1. As₂PbSi [R3m]: LDA volume 27.7 Å³ per atom
2. tetragonal CaO₃Ti, (001)-plane biaxial strain: +2%: GGA-PBE strain normal to the (001) plane -1.189 %
3. N₂SiZn [R3m]: PET-OMat-S (machine-learned potential) elastic constant C44 77.27 GPa, Poisson's ratio (Hill average) 0.263, longitudinal speed of sound in a polycrystal 7.766 km/s, transverse speed of sound in a polycrystal 4.407 km/s, elastic Debye temperature 660.8 K
4. AlGa₂InSe₆ [R3]: GGA-PBEsol volume 22.5 Å³ per atom
5. BCT-OZn, (001)-plane biaxial strain: +1%: GGA-PBEsol calculated smallest direct gap 0.640 eV [experimental value: unstrained OZn (P63mc): band gap = 3.24 eV (powder, diffuse reflectance)]
6. ordered Cd₀.₅Zn₀.₅F₂, free-standing 2D crystal, uniaxial strain of +3.6% parallel to the shortest primitive vector: HSE06@PBE calculated smallest direct gap 6.324 eV
7. PtW [P4/mmm], -3% [110] uniaxial strain: optB88-vdW density of states within about 0.2 eV of the Fermi level 0.714 states/eV per atom, mean Fermi velocity 4.631 10⁵ m/s, energy relative to the unstrained cell 8.851 meV/atom, uniaxial stress, positive in tension -5.700 GPa
8. cubic BaZrO3 [Pm-3m], at 4.5 GPa: rigid-ion Morse (force field) volume 14.4 Å³ per atom [experimental value: BaZrO3 (Pm-3m) at ambient pressure: volume = 14.73 Å³/atom (diffraction)]
9. ScSbO3 [R3m]: MACE-MPA-0 (machine-learned potential) shear modulus (Hill average) 36.46 GPa, Young's modulus (Hill average) 95.53 GPa, highest zone-centre vibration of the computed cell 671.8 cm⁻¹, Poisson's ratio (Hill average) 0.310, longitudinal speed of sound in a polycrystal 5.351 km/s, transverse speed of sound in a polycrystal 2.807 km/s
10. C₂SiTi [R3m]: optB88-vdW hole mass (harmonic mean over directions) 1.417 m_e
11. AlAs₃GaIn [Cm]: LDA energy of formation -0.32 eV per atom
12. AsCaO₃ [Fm3̄m]: SevenNet-l3i5 (machine-learned potential) volume 12.0 Å³ per atom
13. Fe₄LiNa₃O₈ [C2/m]: PBE+U net moment 0.00 μB per atom
14. ordered Mg₀.₄Zn₀.₆O [Imm2], +2% [100] uniaxial strain: GGA-PBEsol longest distance from O to its first shell of neighbours 1.989 Å, mean transverse strain -0.744 %
15. CuSn [R3̄m]: r²SCAN density 8.124 g/cm³, mean distance to the nearest neighbour 2.748 Å, lattice constant a 3.291 Å, lattice constant c 11.91 Å, mean distance from the Sn site to its 12 nearest neighbours 3.020 Å
16. Se₃SrZr [P6₃/mmc], at 2 gigapascals: r²SCAN (remark: doubtful) density of states within about 0.2 eV of the Fermi level 0.139 states/eV per atom
17. Fe₃Ga [P6₃/mmc], lattice fixed to that of Ru₃Ga: GGA-PBE density of states within about 0.2 eV of the Fermi level 0.727 states/eV per atom, spin polarisation near the Fermi level -38.51 %, largest spin moment on one atom 2.435 μB [experimental value: unstrained Fe3Ga (Fm-3m): ordered moment = 2.18 μB (for Fe, 298 K, site D)]
18. ordered W₀.₅Mo₀.₅Se₂ [P6̄m2], (0001)-plane biaxial strain: +1%: PBE+D3(BJ) (remark: doubtful) static permittivity 14.1
19. S₂Se [C2], at 4 gigapascals: r2SCAN+D3(BJ) (remark: doubtful) hole mass (harmonic mean over directions) 0.420 m_e
20. Li5AgO2S [P4/mmm]: optB88-vdW shear modulus (Hill average) 20.00 GPa, Young's modulus (Hill average) 53.01 GPa, elastic constant C11 95.92 GPa, elastic constant C12 11.78 GPa, elastic constant C13 35.82 GPa
21. BaO₆SnSrTi [Pmmm], at 2.5 gigapascals: PET-MAD-S 1.6 (machine-learned potential) volume 12.9 Å³ per atom
22. HfO₂ [P4₂/nmc], -1.5% [100] uniaxial strain: GGA-PBE energy relative to the unstrained cell 1.666 meV/atom, uniaxial stress, positive in tension -3.175 GPa
23. CaO₄Sn₃, free-standing 2D crystal, isotropic in-plane strain of +3%: GGA-PBE (remark: doubtful) energy relative to the unstrained cell 9.797 meV/atom
24. CrMnO4 [Cmmm], at 5 GPa: GGA-PBEsol net moment 0.15 μB per atom [experimental value: Mn0.5Cr0.5O2 (alloy, orthorhombically distorted rutile, CaCl2 type, Pnnm) at ambient pressure: saturation moment per atom = 0.107 μB]
25. O₆Sr₂TiZr [P4mm]: r²SCAN energy of formation -3.48 eV per atom
26. CrN₄Zr₃ [C2/m], at 10 gigapascals: GGA-PBEsol lattice constant a 5.261 Å, lattice constant b 3.058 Å, lattice constant c 10.86 Å, density 7.255 g/cm³, mean distance to the nearest neighbour 2.201 Å, mean distance from the Zr site to its 6 nearest neighbours 2.264 Å
27. NiPtAgAl [F-43m]: GGA-PBEsol volume 14.0 Å³ per atom
28. AsInSr [P3m1]: HSE06@PBE calculated smallest direct gap 0.670 eV
29. Mg₆S₃SeTe₂ [P31m], (0001)-plane biaxial strain: +0.5%: GGA-PBE energy relative to the unstrained cell 0.315 meV/atom, mean in-plane stress, positive in tension 0.369 GPa
30. BiFeMoP [Pm], lattice fixed to that of FeMoPSb: revPBE net moment 0.09 μB per atom
31. Ag₂AlCu₂ [R3m], (0001)-plane biaxial strain: -1.6%: GGA-PBEsol density of states within about 0.2 eV of the Fermi level 0.287 states/eV per atom, energy relative to the unstrained cell 5.609 meV/atom, mean in-plane stress, positive in tension -3.978 GPa
32. CoNiSi [F4̄3m]: r²SCAN density of states within about 0.2 eV of the Fermi level 1.290 states/eV per atom, mean Fermi velocity 2.339 10⁵ m/s, spin polarisation near the Fermi level -69.13 %, largest spin moment on one atom 1.754 μB